With PBEsol, we obtain for tetragonal tungsten dioxide [I4₁/amd] a density of electronic states g(E) within roughly 0.2 eV on either side of the Fermi level of 0.281 states/eV per atom.
Calculations on hexagonal CoMn [P6̄m2] with PET-MAD-S 1.6 (machine-learned potential) yield an atomic volume of 10.2 Å^3/atom.
Calculations on cubic TiAlBaLaO₆ [F4̄3m] (fixed LaPbAlTiO₆ cell) with SCAN (remark: doubtful) yield a reciprocal of the direction-averaged inverse hole effective mass of 1.075 m0.
Calculations on orthorhombic Ni₃Co₃Fe₂ [Pmmm] (ε_biax = +1.5% in the (001) plane) with PBEsol yield a magnetic moment of 1.48 μ_B/atom.
Calculations on TiSn3S8 [R-3m] with r2SCAN yield a reciprocal of the direction-averaged inverse hole effective mass of 0.981 m0.
With PBE, we obtain for monoclinic NiPd₂Pt₅Si₈ [Pm] (+1.2% [010] uniaxial strain) a cell length a of 5.964 Å, a b-axis length of 3.613 Å, a lattice parameter c of 11.12 Å, a mass density of 10.20 g cm⁻³, an average nearest-neighbour interatomic distance of 2.417 Å and a minimum first-shell coordination distance d_min of Pt of 2.372 Å.
Calculations on cubic SnTiO3 [Pm-3m] with PBEsol yield an atomic volume of 11.9 Å^3/atom.
Calculations on monoclinic Pt₄WNb₃Si₄ [Pm] with rSCAN yield a density of electronic states g(E) within roughly 0.4 eV on either side of the Fermi level of 0.530 states/eV per atom.
Calculations on tetragonal germanium [P4₃2₁2] with PBE yield a C33 of 73.01 GPa, a C44 of 43.42 GPa, a Poisson's ratio (Voigt–Reuss–Hill average) of 0.181, an estimated Vickers hardness (empirical correlation) of 6.327 GPa, an isotropic aggregate V_P of 4.383 km s⁻¹ and a transverse wave speed c_T in a polycrystalline solid of 2.736 km s⁻¹. Measurements on Ge (Fd-3m) find a Knoop hardness of 7.65 GPa, a longitudinal speed of sound of 5400 m/s and a transverse speed of sound of 3.1 km/s (293 K). Measurements on Ge (cubic, Fd-3m) find a Poisson's ratio of 0.278.
Calculations on orthorhombic AlIn₂NAs₂ [Imm2] with SCAN yield a computed VBM–CBM gap of 0.00 eV.
Calculations on orthorhombic VBiSe₄ [Cmmm] (fixed BiNbSe₄ cell) with PBEsol yield a density of electronic states g(E) within roughly 0.2 eV on either side of the Fermi level of 0.739 states/eV per atom, a spin polarization P close to the Fermi level of 46.52 % and a max. atomic spin moment m_s of 0.812 μB.
Calculations on CuAu-ordered GaInSb₂ [P4̄m2] (ε_biax = +0.5% in the (001) plane) with LDA yield a strain energy E_s of 0.208 meV per atom and a mean in-plane stress σ_∥ (positive = tensile) of 0.362 GPa.